DFT results

Q: What does DFT-r2SCAN give for YBi2O4Cl (P4/mmm)?
A: The energy of formation is -2.23 eV/atom.

Task: estimate the DFT-r2SCAN result for Cu₄Be₃Al (Im3̄m).
Answer: energy of formation -0.11 eV/atom

Q: What does DFT-r2SCAN give for ZrRhGe (P-62m)?
A: The energy of formation is -0.99 eV/atom.

Q: What does DFT-r2SCAN give for B2 ScZn?
A: The energy of formation is -0.41 eV/atom.
Measurements on ScZn (Pm-3m) find a formation enthalpy of -83 kJ/mol, or -0.4301 eV/atom (298 K, high-temperature direct synthesis calorimetry).

Q: What does optB86b-vdW give for HgSbF₃ (R3m)?
A: The energy of formation is -1.81 eV/atom.

Task: estimate the DFT-PBE result for La2CuPdO2 (R3m).
Answer: energy of formation -2.00 eV/atom

Q: What does DFT-r2SCAN give for ordered CuBr₀.₅Cl₀.₅ (R3̄m)?
A: The energy of formation is -0.29 eV/atom.

Task: estimate the DFT-r2SCAN result for ordered Na₀.₅Li₀.₅ZnBi (P3̄m1).
Answer: energy of formation -0.28 eV/atom

Task: estimate the DFT-r2SCAN result for LiBeN (P2₁/c).
Answer: energy of formation -0.89 eV/atom

Task: estimate the r²SCAN+rVV10 result for ZrO2 (P42/nmc).
Answer: energy of formation -3.78 eV/atom
When ZrO2 (baddeleyite, P21/c) is measured, the formation enthalpy is -1101 kJ/mol (298.15 K).

Q: What does DFT-r2SCAN give for NaTe (P6₃/mmc)?
A: The energy of formation is -0.84 eV/atom.
In the lab, NaTe (phase not stated) shows a formation enthalpy of -41.4 kcal/mol (298 K).

Q: What does r²SCAN+rVV10 give for phosphonium bromide (P4/nmm)?
A: The energy of formation is -0.23 eV/atom.
As measured, PH4Br (P4/nmm) has a formation enthalpy of -128 kJ/mol.

Task: estimate the r²SCAN+rVV10 result for NaCaBe₂As₄ (P4mm).
Answer: energy of formation -0.56 eV/atom

Task: estimate the DFT-r2SCAN result for Sc₂MgFe (P4/mmm).
Answer: energy of formation -0.03 eV/atom

Q: What does DFT-r2SCAN give for GeHSeF (P2₁)?
A: The energy of formation is -0.89 eV/atom.

Q: What does r²SCAN+rVV10 give for NaSbSe₂ (C2/c)?
A: The energy of formation is -0.75 eV/atom.